Benchmark for stannite Cu2CdSnTe4

Lattice constant a
- calculated, DFT (PBEsol): 6.201 Å
- calculated, DFT (PBE): 6.321 Å
- calculated, r2SCAN meta-GGA: 6.255 Å
- measured: 6.198 Å (powder)
- measured: 6.2 Å

Highest zone-center phonon (calculated without LO-TO splitting)
- calculated, GAM: 166 cm⁻¹
- calculated, r2SCAN+rVV10: 191 cm⁻¹
- calculated, r2SCAN meta-GGA: 186.5 cm⁻¹
- calculated, PET-OMat-S+D3(BJ) (machine-learned potential): 190.2 cm⁻¹
- calculated, PET-OMat-S (machine-learned potential): 177.6 cm⁻¹
- calculated, PET-MAD-S 1.6 (machine-learned potential): 180.6 cm⁻¹
- calculated, DFT-LDA: 188 cm⁻¹
- calculated, DFT (PBEsol): 184.3 cm⁻¹
- calculated, MACE-MPA-0 (machine-learned potential): 172.9 cm⁻¹
- calculated, BEEF-vdW: 172.1 cm⁻¹
- measured: 196 cm⁻¹ (powder, Raman)

Density
- calculated, r2SCAN meta-GGA: 5.96 g/cm³
- calculated, HSE06 hybrid DFT: 5.92 g/cm³
- calculated, DFT (PBEsol): 6.111 g/cm³
- calculated, r2SCAN+rVV10: 6.07 g/cm³
- calculated, DFT (PBE): 5.779 g/cm³
- calculated, HSE06+D3: 6.25 g/cm³
- measured: 6.1318 g/cm³ (tetragonal, calculated from lattice parameters, X-ray diffraction)
- measured: 6.127 g/cm³ (stannite, 300 K, X-ray)

Lattice constant c
- calculated, DFT (PBE): 12.49 Å
- calculated, DFT (PBEsol): 12.25 Å
- calculated, r2SCAN meta-GGA: 12.37 Å
- measured: 12.256 Å (tetragonal)
- measured: 12.253 Å (tetragonal)